DFT (r2SCAN) predicts that InNi2PdSb (P3m1, trigonal) (at 7.5 GPa) has a lattice constant a of 4.137 Å, a lattice constant c of 5.251 Å, a density of 9.823 g/cm³, a mean distance to the nearest neighbour of 2.521 Å, a shortest distance from Sb to its first shell of neighbours of 2.399 Å and a longest distance from Sb to its first shell of neighbours of 2.859 Å.
DFT (PBEsol) gives Cu3Ga2ScO6 (C2/m, monoclinic) (remark: doubtful: it relaxed to a cell whose proportions differ from the given one's by over 8%) a mean electronic relative permittivity of 6.053, a mean lattice thermal conductivity at 300 K of 14.15 W/(m K), a mean lattice thermal conductivity at 300 K with a single isotope of each element of 14.29 W/(m K) and a long-wavelength refractive index (mean over directions) of 2.460.
r2SCAN0 gives NaScW2O8 (I-4) a calculated band gap of 6.05 eV.
hybrid DFT (HSE06) predicts that SnNbZr (I4/mmm, tetragonal) (+1% biaxial strain in the (110) plane) (remark: without LO-TO splitting) has a highest zone-center phonon of 236 cm-1.
In the lab, unstrained GaS (P63/mmc) shows a smallest direct gap of 2.8 eV (298 K, approximate one-photon absorption edge). DD-r2SCANH gives β-gallium(II) sulfide (P63/mmc, hexagonal) (+1.5% uniaxial strain along [0001]) a calculated smallest direct gap of 3.264 eV.
MS1 predicts that Zn3S2Te (Imm2, orthorhombic) has a formation energy of -0.64 eV/atom.
hybrid DFT (HSE06) predicts that YNi3Zn2 (P6/mmm) has a formation energy of -0.33 eV/atom.
HSEsol gives ZnNi4Yb (F-43m, cubic) (remark: doubtful) a volume of 13.1 Å³/atom.
HSE12s predicts that Ta4Pt (I4/m) has a density of states within about 0.4 eV of the Fermi level of 0.608 states/eV per atom.
EV93 predicts that HgCdC4N4Se4 (I-4, tetragonal) has a mean electronic relative permittivity of 3.527, a long-wavelength refractive index (mean over directions) of 1.878 and a birefringence (extraordinary less ordinary index) of -0.142.
hybrid DFT (HSE06) predicts that NaLiZnSeS (Cm) has a hole mass (harmonic mean over directions) of 0.684 m_e, a shear modulus (Hill average) of 22.04 GPa, a Young's modulus (Hill average) of 55.46 GPa, a highest zone-centre vibration of the computed cell of 438.3 cm⁻¹, an energy of mixing from NaLiZnSe2 and NaLiZnS2 in the P3m1 structure of 5.951 meV/atom and a Poisson's ratio (Hill average) of 0.258.
DFT (r2SCAN) predicts that VBi2CuO6 (C2/m, monoclinic) (remark: doubtful: a missing or small moment may come from starting with too little spin, or none; without LO-TO splitting) has a highest zone-center phonon of 654 cm-1.
WC gives Co4Hf3V (Im-3m) (remark: doubtful: it includes the strain energy of another functional's geometry) an energy of mixing from CoV and CoHf in the Pm-3m structure of 42.52 meV/atom.
DFT (PBEsol) gives CdPbAg2Cl6 (R3, rhombohedral) (remark: doubtful) a hole mass (harmonic mean over directions) of 1.452 m_e.
DFT (r2SCAN) gives YMgNS (P4/mmm, tetragonal) (remark: doubtful: two programs disagree under PBEsol) a mean electronic relative permittivity of 6.901 and a long-wavelength refractive index (mean over directions) of 2.627.
DFT (PBEsol) gives Ta2ZnN4 (Fd-3m, cubic) a volume of 11.7 Å³/atom.
WC predicts that Ga2S2Te (I41md, tetragonal) (+3% uniaxial strain along [100], other dimensions held) has a calculated band gap of 1.94 eV.
BEEF-vdW predicts that CdPbSnO2Cl2 (Cm, monoclinic) has a formation energy of -1.31 eV/atom.
HSEsol predicts that discandium carbide (P63mc, hexagonal) has a density of states within about 0.2 eV of the Fermi level of 0.444 states/eV per atom.
hybrid DFT (HSE06) gives YRu2B2 (I4/mmm) a volume of 14.7 Å³/atom.
In experiments on KNbO3 (R3m), the highest zone-centre phonon is 600 cm⁻¹ (A1(TO) frequency). DFT (PBEsol) gives rhombohedral potassium niobate (remark: without LO-TO splitting) a highest zone-center phonon of 568 cm-1.
r2SCAN+D4 predicts that Al4AgZnAu4Sr2 (C2/m, monoclinic) (at 0.5 GPa) has a density of states within about 0.4 eV of the Fermi level of 0.300 states/eV per atom.
As measured, unstrained HgTe (F-43m) has a volume of 33.70 Å³/atom (diffraction). B3PW91 predicts that cubic mercury telluride (F-43m, cubic) (-1.5% uniaxial strain along [110]) has a volume of 35.6 Å³/atom.
HISS predicts that GaInSb2 (P4/nmm, tetragonal) has a density of states within about 0.4 eV of the Fermi level of 0.329 states/eV per atom.
AM05 predicts that zirconium monotelluride (P-6m2, hexagonal) has a formation energy of -0.98 eV/atom.
DFT (r2SCAN) predicts that Co4LuYCa2Ge4 (C2/m, monoclinic) has a density of states within about 0.4 eV of the Fermi level of 0.755 states/eV per atom and a highest zone-centre vibration of the computed cell of 253.4 cm⁻¹.
DFT (r2SCAN) predicts that SnSc2N (Immm, orthorhombic) has a density of 4.640 g/cm³, a mean distance to the nearest neighbour of 2.299 Å, a lattice constant a of 3.077 Å, a lattice constant b of 5.735 Å, a lattice constant c of 9.028 Å and a mean distance from the Sn site to its 2 nearest neighbours of 2.868 Å.
DFT (PBEsol) gives GaAl3N4 (P3m1) (+2.4% uniaxial strain along [0001]) an energy relative to the unstrained cell of 6.331 meV/atom and a uniaxial stress, positive in tension of 8.103 GPa.
DFT (PBEsol) predicts that NbHf3CN2 (I4mm, tetragonal) has a lowest optical phonon at the zone centre (negative if imaginary) of 132.2 cm⁻¹, a resistivity from phonons at 300 K (in the basal plane) of 32.10 μΩ cm, a resistivity from phonons at 300 K (along c) of 34.28 μΩ cm, an electron-phonon coupling constant λ of 0.415 and an electrons' mean free path at 300 K of 5.285 nm.
hybrid DFT (HSE06) gives Na2SnGeTe4 (Fmm2) a calculated smallest direct gap of 0.971 eV.
MGGAC predicts that CrPbF6 (R-3, rhombohedral) (on the lattice of PbMoF6) has a density of states within about 0.2 eV of the Fermi level of 0.972 states/eV per atom, a spin polarisation near the Fermi level of 100 % and a largest spin moment on one atom of 2.047 μB.
hybrid DFT (HSE06) gives MgAgNiAl (F-43m) a lowest optical phonon at the zone centre (negative if imaginary) of 107.7 cm⁻¹.